Cs3NaPb4 (Cmcm): calculated and measured properties

### Volume
| source | value | notes |
|---|---|---|
| GGA-PBE | 46.89 Å³/atom | calculated |
| r²SCAN | 45.25 Å³/atom | calculated |
| HSEsol | 43.52 Å³/atom | calculated |
| lab | 43.46 Å³/atom | diffraction |